compound  space group  case  functional  volume [Å³/atom]  lab value
InLa2N  No. 194  -  DFT (PBEsol)  24.5  -
GaZr2P  No. 166  -  r2SCAN meta-GGA  19.4  -
Sb2Se2Te  No. 160  +1.2% strain applied along the [1-100] axis  SevenNet-l3i5+D3(BJ) (machine-learned potential)  27.7  unstrained Sb2Se2Te (R3m): volume = 28.79 Å³/atom (diffraction)
Mg2Sb2O7  No. 12  -  DFT (PBEsol)  13.7  -
MgAs2  No. 11  -  r2SCAN meta-GGA  21.9  -
AuCu3Ag4Sb4  No. 121  -  PET-MAD-S 1.6 (machine-learned potential)  19.5  -
AlZn2LiO4  No. 121  -  MACE-MPA-0 (machine-learned potential)  11.5  -
PbK2F2Cl2  No. 139  -  DFT (PBEsol)  26.3  -
Ar  No. 223  -  vdW-DF2  36.2  -
CdNbBr4  No. 12  -  r²SCAN+D3(BJ)  27.1  -
MgTiRuIr  F-43m  +2% biaxial strain in the (111) plane  HSE06 hybrid DFT  14.7  -
Pt5Ta  No. 65  at 8 GPa  r2SCAN meta-GGA  15.1  -
Ba4ZnCd  P2/m  -  HSE06 hybrid DFT  46.5  -
Ga2Sr3As4  No. 12  -  HSE06 hybrid DFT  28.1  -
RbBrF2  No. 194  -  HISS  27.4  -
Cu2PdHf2  No. 139  -  DFT (PBEsol)  15.9  -